Computed values

wolframite-type ScNbO4 (space group #13), uniaxial [001] strain of -2%
functional: HSE06
theoretical band-gap energy: 5.2 eV
lab value: unstrained ScNbO4 (monoclinic wolframite-type, P2/c): band gap = 4.8 eV (powder, UV-vis diffuse reflectance)